DFT results

According to PBEsol, a neutral gold-on-ruthenium antisite defect in Nb6RuAu (Pm-3) (32-atom simulation cell, with respect to the elemental phases) has a formation energy of 0.29 eV.
At the PET-MAD-S 1.6 (machine-learned potential) level, BiSbSi3S9 (P63) (remark: doubtful: the cell and its end members may not have kept one structure) shows an energy of mixing from Bi2Si3S9 and Sb2Si3S9 in the P63/m structure of 1.144 meV/atom.
At the HSE06 level, L12 Fe3Ge shows a density of states within about 0.4 eV of the Fermi level of 0.386 states/eV per atom and a largest spin moment on one atom of 3.018 μB. In the lab, it shows an ordered moment of 2.2 μB (for Fe, by magnetisation measurements).
At the HSE06 level, the (11-20) surface plane of Mg3Ga (P-6m2) (7.9-Å-thick slab) (remark: doubtful: it includes the strain energy of another functional's geometry) shows a surface energy of 0.67 J/m².
At the PBEsol level, the (001) surface plane of TaCuGe (Pnma) (3.7-Å-thick slab) shows a surface energy of 2.04 J/m².
According to r²SCAN+rVV10, the (0001) surface plane of NiSnSb (R-3m) (7.0-Å-thick slab) (remark: doubtful: it includes the strain energy of another functional's geometry) has a surface energy of 0.56 J/m².
According to HSE06, the (010) surface plane of WVO4 (Pbcn) (11.0-Å-thick slab) (remark: not the ground state) has an electron affinity of 4.72 eV.
At the LDA level, Sc3Zn7Ga2 (C2/m) shows a calculated band gap of 0.00 eV.
At the vdW-DF3-opt2 level, a neutral germanium-on-nitrogen antisite defect in antiperovskite Ca3GeN (35-atom host supercell) shows a density of states within about 0.4 eV of the Fermi level of 0.643 states/eV per atom.
At the r²SCAN level, a neutral Al-on-Ru antisite (site 1 of 2) in Ru2RhCo3Al6 (Pm) (36-atom cell) shows a density of states within about 0.4 eV of the Fermi level of 0.291 states/eV per atom.
According to OFR2, the (100) surface plane of CaRhBi2 (P4/nmm) (9.0-Å-thick slab) has a density of states within about 0.2 eV of the Fermi level of 0.336 states/eV per atom.
At the PET-OMAD-S (machine-learned potential) level, a neutral lanthanum self-interstitial in La2Pt3AuSi4 (P-4m2) (30-atom simulation cell, with respect to the elemental phases) shows a formation energy of 3.81 eV.
According to PBEsol, the (110) surface plane of CsCl-type VRu (4.2-Å-thick slab) has a work function of 4.74 eV.
According to SevenNet-0 (machine-learned potential), neutral hydrogen at an interstitial site in Y3PtAu2In3 (P31m) (27-atom simulation cell, with respect to the elemental phases) has a formation energy of -0.21 eV.
According to SCAN, TaNb2W3Al2 (C2) has a density of states within about 0.4 eV of the Fermi level of 0.896 states/eV per atom.
According to r²SCAN, the (100) surface plane of ZrMnGe2 (P4/nmm) (11.2-Å-thick slab) (remark: doubtful) has a density of states within about 0.2 eV of the Fermi level of 0.484 states/eV per atom, a spin polarisation near the Fermi level of -1.91 % and a largest spin moment on one atom of 3.878 μB.
At the optPBE-vdW level, the (10-11) surface plane of Mg8Ag6Sn (R-3) (12.8-Å-thick slab) shows a density of states within about 0.2 eV of the Fermi level of 0.409 states/eV per atom.
According to MACE-MPA-0 (machine-learned potential), MnCoCdSi (P4mm) has a bulk modulus of 111 GPa.
At the r²SCAN level, Ag5Al3 (R3m) shows a lattice constant a of 2.924 Å and a lattice constant c of 54.08 Å.
According to r²SCAN, Hf3Ta4NbC8 (Cm) has a lattice constant a of 5.537 Å, a lattice constant b of 3.197 Å and a lattice constant c of 21.03 Å.
According to HSE06, the (100) surface plane of vanadium(IV) oxide (I4/m) (10.0-Å-thick slab) (remark: doubtful) has a calculated band gap of 0.95 eV. Measurements on bulk VO2 (monoclinic M1, P21/c) find a band gap of 0.7 eV (approximate, insulating phase below 68 C).
According to PET-MAD-S 1.6 (machine-learned potential), aluminum on the germanium site (site 5 of 8) in Sn3Ge8Si3 (Cm) (substituted fraction x = 1/16) has a substitution energy of -0.04 eV.
According to HSE06, the (100) surface plane of Ba2CuGe2O7 (P-421m) (12.7-Å-thick slab) has a mean distance to the nearest neighbour of 1.872 Å, a distance between the film's outermost nuclei of 11.16 Å and a shortest distance between two atoms of 1.664 Å.
According to r²SCAN+rVV10, a nanosheet of Hf2Zr3S7Se3 (Cm) (layer count 1) has a cleavage energy of 0.29 J/m².
At the PET-OMAD-S (machine-learned potential) level, the (110) surface plane of LaCN2F (P21/m) (12.6-Å-thick slab) shows a surface energy of 0.29 J/m².
At the PBEsol level, a neutral cadmium self-interstitial in CsScCdCl6 (P312) (27-atom simulation cell, with respect to the elemental phases) shows a formation energy of 1.29 eV.
According to PBEsol, a neutral phosphorus-on-chromium antisite defect in CrPO5 (Cc) (28-atom host supercell) has a net spin moment of the cell of 3 μB and a largest spin moment on one atom of 0.805 μB.
According to PBEsol, Ga2Al2PAs3 (Pmm2) has a transverse speed of sound in a polycrystal of 3.196 km/s and an elastic Debye temperature of 376.5 K.
At the PBEsol level, the (010) surface of NiCu5 (Amm2) (6.3 Å film) shows a density of states within about 0.2 eV of the Fermi level of 0.456 states/eV per atom.
According to PBEsol, V3B2 (Cmcm) has a density of states within about 0.4 eV of the Fermi level of 0.593 states/eV per atom, a shear modulus (Hill average) of 97.40 GPa, a Young's modulus (Hill average) of 256.2 GPa, a highest zone-centre vibration of the computed cell of 817.3 cm⁻¹, a Poisson's ratio (Hill average) of 0.315 and a longitudinal speed of sound in a polycrystal of 8.008 km/s.
At the HSE06 level, AuCu2 (P63/mmc) shows a density of states within about 0.4 eV of the Fermi level of 0.236 states/eV per atom.
According to PET-OMAD-S (machine-learned potential), ordered W0.25Mo0.75C (Pmn21) has a lowest optical phonon at the zone centre (negative if imaginary) of 127.2 cm⁻¹.